As measured, Ba (Im-3m) has a volume of 63.44 Å³/atom (300 K, diffraction). hcp barium metal (#194) was studied in DFT-PBE, where its atomic volume equals 64.1 Å³ per atom. Pt1 Si1 (#51) was studied in DFT-PBE (remark: doubtful), where its average Fermi velocity equals 6.313 10⁵ m/s. Within SevenNet-l3i5 (machine-learned potential), B2 ruthenium aluminide (#221) (uniaxial ε_[110] = +1.6%, ε_⊥ = 0) is found to have a strain energy per atom of 2.968 meV atom⁻¹ and a uniaxial tensile stress (negative in compression) of 4.282 GPa. Within MS2, Cs2AgSbCl6 double perovskite (Fm-3m) (at 6 GPa) is found to have a m_e* of 0.36 mₑ. Within DFT-r2SCAN, Al2 Nb1 Ru3 (#164) is found to have an atomic volume of 14.1 Å³ per atom. magnesium germanium nitride (MgGeN₂) (#156) was studied in AM05 (remark: without LO-TO splitting), where its highest phonon wavenumber at q = 0 (without LO–TO splitting) equals 803 cm⁻¹. Within DFT-r2SCAN, ordered W₀.₈Mo₀.₂ (#166) is found to have a theoretical VBM–CBM gap of 0.00 eV. ordered CuIn₀.₅Al₀.₅O₂ (#166) was studied in PET-OMat-S+D3(BJ) (machine-learned potential) (remark: doubtful), where its κ_l,avg (300 K) equals 11.12 W/m·K, its κ_L (⊥ c, 300 K) equals 10.50 W/m·K, its lattice thermal conductivity in the c direction at 300 K equals 12.35 W/m·K and its direction-averaged lattice contribution to the thermal conductivity at 300 K with every element isotopically pure equals 11.22 W/m·K. Within DFT-PBEsol, 3C-silicon carbide (#216) (+5.4% [001]/[110] shear strain) is found to have a ⟨d_NN⟩ of 1.861 Å, a d_min(Si–first shell) of 1.861 Å and a longest Si–neighbour distance in the first coordination sphere of 1.918 Å. As measured, Ag (Fm-3m) has a volume of 16.87 Å³/atom (diffraction). elemental silver (Ag) was studied in TPSS, where its atomic volume equals 17.1 Å³ per atom. As measured, CdF2 (Fm-3m) has a highest zone-centre phonon of 315 cm⁻¹ (300 K, Raman scattering). fluorite CdF2 (Fm-3m) was studied in PBEsol+D3 (remark: without LO-TO splitting), where its highest phonon wavenumber at q = 0 (without LO–TO splitting) equals 306 cm⁻¹. In the lab, unstrained NbC (Fm-3m) shows a zone-centre TO phonon of 17 THz (zone-centre optical mode, TO and LO not distinguished). rock-salt NbC (Fm-3m) (-0.8% biaxial strain in the (111) plane) was studied in MEAM (force field) (remark: without LO-TO splitting), where its highest phonon wavenumber at q = 0 (without LO–TO splitting) equals 536 cm⁻¹. ordered W₀.₅Mo₀.₅Ge₀.₅Si₀.₅ (#25) was studied in DFT-r2SCAN, where its E_f equals -0.01 eV per atom. Experiment gives unstrained CaMg2N2 (trigonal P-3m1) a band gap of 3.2 eV (powder, 300 K, diffuse reflectance). Within DFT (LDA), calcium magnesium nitride (CaMg₂N₂) (#164) ((0001) in-plane biaxial strain of -0.8%) is found to have a theoretical VBM–CBM gap of 2.40 eV. Measurements on MoC (fcc, Fm-3m) at ambient pressure find a resistivity of 49 μΩ cm. Within DFT-r2SCAN, WC-type molybdenum monocarbide (at p = 20 GPa) is found to have an electrical resistivity at 300 K of 6.7 micro-ohm cm. Within DFT-PBEsol, Cu2 Li1 P2 (#139) is found to have a basal-plane ρ_e-ph at 300 K of 10.73 micro-ohm cm, a phonon-limited electrical resistivity ρ_c at 300 K of 8.269 micro-ohm cm, an EPC constant λ of 0.209 and an electron mean free path at 300 K of 17.88 nm. When unstrained LaH2 (Fm-3m) is measured, the band gap is 0 eV (metallic, no gap). Within DFT-PBEsol, fluorite-type lanthanum dihydride ((001) in-plane biaxial strain of +3%) is found to have a theoretical VBM–CBM gap of 0.00 eV. Within SCAN, C1 N1 Na1 O1 (#160) (at p = 5 GPa) is found to have a harmonic average of the effective mass of holes over crystal directions of 1.953 mₑ. TiTaNbC3 (I4mm) was studied in PET-OMat-S (machine-learned potential), where its incompressibility equals 281 GPa. Within DFT-PBEsol, ordered Sc₀.₅In₀.₅N (#156) ((0001)-plane biaxial strain: -3%, cell clamped out of plane) is found to have a ⟨d_NN⟩ of 2.067 Å, a d_min(Sc–first shell) of 2.054 Å and a longest Sc–neighbour distance in the first coordination sphere of 2.055 Å. Within DFT-PBEsol, IrRhAl2 (P3m1) is found to have a DOS within ~0.2 eV of E_F of 0.696 states/eV per atom, an average Fermi velocity of 4.487 10⁵ m/s, a G_Hill of 64.44 GPa, an aggregate Young's modulus Y (VRH) of 172.4 GPa, an elastic stiffness constant C11 of 303.7 GPa and an elastic stiffness constant C12 of 112.0 GPa. In the lab, ZrW2 (Fd-3m) shows a volume of 18.51 Å³/atom (diffraction). Within WC, ZrW2 (Fd-3m) is found to have an atomic volume of 18.2 Å³ per atom. Within DFT-PBEsol, NaCl-type cadmium telluride (remark: doubtful) is found to have an E − E_ZB of 116.2 meV atom⁻¹. Pt2CuIn (P4/mmm) was studied in DFT-PBEsol, where its elastic stiffness constant C13 equals 165.8 GPa, its elastic stiffness constant C33 equals 262.6 GPa, its elastic stiffness constant C44 equals 83.92 GPa, its ν_VRH equals 0.339, its aggregate compressional wave velocity V_P equals 4.346 km s⁻¹ and its transverse elastic wave velocity in the polycrystal equals 2.145 km s⁻¹. Ru2 Ti1 V1 (#225) was studied in DFT (LDA) (remark: doubtful), where its DOS within ~0.4 eV of E_F equals 0.892 states/eV per atom. Within DFT-PBEsol, ordered Sc₀.₅Ga₀.₅N (#115) is found to have a mass per unit volume of 4.634 g/cc, a ⟨d_NN⟩ of 2.005 Å, a unit-cell parameter a of 3.309 Å, a lattice constant c of 4.671 Å and a mean distance d_avg of the 4 nearest atoms from the Ga site of 1.984 Å. Within MACE-MPA-0 (machine-learned potential), Al1 Ru2 Ta1 (#123) is found to have an E_f of -0.67 eV per atom. Measurements on GaAs (F-43m) find a band gap of 1.4 eV (zincblende). Within GW (G₀W₀@LDA), gallium(III) arsenide (GaAs) is found to have a theoretical VBM–CBM gap of 0.98 eV. Within SevenNet-0 (machine-learned potential), B2 CuZn ((111) in-plane biaxial strain of +2%) is found to have a lowest zone-centre optic mode frequency (negative when imaginary) of 163.0 cm⁻¹. zinc-blende ZnO (uniaxial ε_[111] = -4.5%, ε_⊥ = 0) was studied in PBEsol+D3(BJ), where its strain energy per atom equals 15.99 meV atom⁻¹ and its uniaxial tensile stress (negative in compression) equals -9.975 GPa. Within r2SCAN+SOC, Cu1 Pt1 Ti1 W1 (#99) is found to have an atomic volume of 14.8 Å³ per atom. Within DFT-r2SCAN, ZrSiC2 (R3m) (at 10 GPa) is found to have a volume change of -5.347 %.